DFT results

Task: estimate the PBEsol result for a neutral Te-on-Pt antisite in PtBiTe in P213 (24-atom cell).
Answer: electronic density of states near the Fermi level (within about 0.4 eV) 0.411 states/eV per atom

Q: What does SevenNet-l3i5 (machine-learned potential) give for Nb3CN2 in P-6m2?
A: The shear modulus (VRH average) is 152.8 GPa, the VRH Young's modulus is 393.6 GPa, the elastic constant C11 is 483.5 GPa, the elastic constant C12 is 196.9 GPa, the elastic constant C13 is 187.1 GPa and the elastic constant C33 is 710.1 GPa.

Task: estimate the PBE result for zinc replacing gallium (ZnGa) in wurtzite GaAs (substitution level 1/24).
Answer: unit cell dimension a 4.060 Å, c-axis lattice parameter 6.695 Å, ⟨d_NN⟩ (dopant site, 4-fold coordination) 2.466 Å and relative change in volume per atom -0.251 %

Task: estimate the PBEsol result for GeSiO4 in C2221.
Answer: unit cell dimension a 7.072 Å, unit cell dimension b 7.077 Å and c-axis lattice parameter 7.011 Å

Task: estimate the PBE result for Sn2Sc2Te5 in Cm.
Answer: mean bond length at the Sn site for 6-fold coordination 3.139 Å

Task: estimate the r2SCAN result for carbon replacing nitrogen (CN) in Hf3N2O3 in Cmcm (25% C doping) (remark: doubtful).
Answer: total magnetic moment per cell 1 μ_B and largest single-site spin moment (m_max) 0.496 μ_B

Task: estimate the PBEsol result for a (1 0 0) slab of GeZrO4 in Cmmm (thickness t = 13.2 Å).
Answer: computed energy band gap 1.0 eV

Task: estimate the r²SCAN+D3(BJ) result for a two-dimensional structure of Pt2SSe3 in Pm (1-layer).
Answer: cleavage energy E_cl 0.4 J m⁻²

Q: What does PBE give for germanium replacing gallium (GeGa) in La2GaAlO6 in R-3 (substitution level 1/4)?
A: The ΔE_sub is 2.7 eV.

Task: estimate the PBE+D3(BJ) result for the (11-20) surface of InGa2Al2Sb5 in R3m (6.6 Å film).
Answer: computed energy band gap 0.0 eV

Task: estimate the PBE result for platinum replacing palladium (PtPd) in Fe3CoPdNi in Amm2 (25% Pt doping).
Answer: electronic density of states near the Fermi level (within about 0.4 eV) 0.934 states/eV per atom, spin polarisation of the electronic states near the Fermi level -52.05 %, total magnetic moment per cell 42.44 μ_B and largest single-site spin moment (m_max) 2.846 μ_B

Q: What does SevenNet-0 (machine-learned potential) give for HfTi2VO8 in Cm?
A: The shear modulus (VRH average) is 48.20 GPa, the VRH Young's modulus is 131.1 GPa, the max. Γ phonon freq. (computed cell) is 812.3 1/cm, the enthalpy of mixing ΔH_mix from the Cm end members Ti3VO8 and Hf3VO8 is 6.617 meV per atom, the ν_VRH is 0.359 and the speed of sound (longitudinal, polycrystalline) is 6.720 km s⁻¹.

Task: estimate the LDA result for the (100) surface of KIn4 in I4/mmm (9.9 Å film).
Answer: E_vac − E_F 3.7 eV

Q: What does PBE+D3(BJ) give for Ga3Al9O16N2 in P1 (far pair)?
A: The total magnetic moment per cell is 2 μ_B and the largest single-site spin moment (m_max) is 0.553 μ_B.

Q: What does PBEsol give for the (010) surface of ZrPtSi2 in Pmn21 (11.5 Å film)?
A: The electronic density of states near the Fermi level (within about 0.2 eV) is 0.468 states/eV per atom.

Q: What does vdW-DF-C09 give for neutral indium on the antimony site (InSb) in In2SbBi in P4mm (calculated in a cell of 32 atoms)?
A: The electronic density of states near the Fermi level (within about 0.4 eV) is 0.363 states/eV per atom.

Q: What does RPBE give for selenium replacing arsenic (SeAs) (site 3 of 3) in Ga2AsSb in P3m1 (substitution level 1/9) (remark: doubtful: it includes the strain energy of another functional's geometry)?
A: The ΔE_sub is 0.0 eV.

Q: What does LAK give for Co2Ni2AsP3 in Pmm2 (remark: doubtful: it includes the strain energy of another functional's geometry)?
A: The heat of formation is -0.2 eV per atom.

Q: What does r²SCAN+D3(BJ) give for 2H-WSSe in P63mc?
A: The computed energy band gap is 1.1 eV.
When WSSe (P3m1) is measured, the optical gap is 1.89 eV (film, 1 layer, 4 K, reflectance contrast and photoluminescence).

Q: What does SevenNet-0+D3(BJ) (machine-learned potential) give for neutral sulfur on the germanium site (SGe) in GeS2 in Ibam (-2.4% biaxial (001) strain, 36-atom supercell, Ge-rich conditions)?
A: The defect formation enthalpy ΔH_f is 3.1 eV.

Q: What does LDA give for a two-dimensional structure of TiPtSe2Te2 in Pm (1-layer) (remark: doubtful)?
A: The E_vac − E_F is 5.1 eV.

Q: What does PBE give for a (0 1 0) slab of HfZrO4 in P2_1/m (thickness t = 3.6 Å)?
A: The E_vac − E_VBM is 6.2 eV.

Q: What does PBE give for a (1 1 1) slab of C in Fd-3m (16.5 Å thick hydrogen-passivated film)?
A: The E_vac − E_VBM is 3.5 eV.

Q: What does PBE give for the (10-10) surface of Fe2P-type Pt2Ge in P-62m (5.9 Å film)?
A: The electronic density of states near the Fermi level (within about 0.2 eV) is 0.421 states/eV per atom.

Task: estimate the PBEsol result for a (11-20) slab of LiGaGe in P6_3mc (thickness t = 4.2 Å).
Answer: specific surface energy 0.8 J m⁻²

Q: What does r²SCAN+D4 give for Ca4InAuN2 in Amm2?
A: The electronic density of states near the Fermi level (within about 0.4 eV) is 0.277 states/eV per atom.

Task: estimate the LDA result for a (10-11) surface slab of Sb (film thickness ~11 Å) (remark: doubtful: a label or description may not fit the structure that was computed).
Answer: electronic density of states near the Fermi level (within about 0.2 eV) 0.159 states/eV per atom

Q: What does PBEsol give for neutral oxygen in an interstitial position (O_i) in MgCN2 in R-3m (32-site supercell, all Δμ = 0 relative to the elemental phases)?
A: The defect formation enthalpy ΔH_f is 1.0 eV.

Task: estimate the PBEsol result for iodine replacing selenium (ISe) (next to 1 Bi and 2 Sb) in a sheet of BiSbSe2Te (substitution level 1/8) (remark: doubtful).
Answer: E_vac − E_F 4.6 eV

Q: What does SevenNet-0 (machine-learned potential) give for In2Ga2AlAs5 in R3m (remark: without LO-TO splitting)?
A: The highest-frequency Γ mode without LO–TO splitting is 299 1/cm.

Q: What does PBE give for a (11-20) slab of FePd in R-3m (thickness t = 9.5 Å) (remark: doubtful)?
A: The spin polarisation of the electronic states near the Fermi level is -56.70 %.

Q: What does revPBE give for a (11-20) slab of Ga2PAs in P3m1 (thickness t = 5.9 Å)?
A: The specific surface energy is 0.5 J m⁻².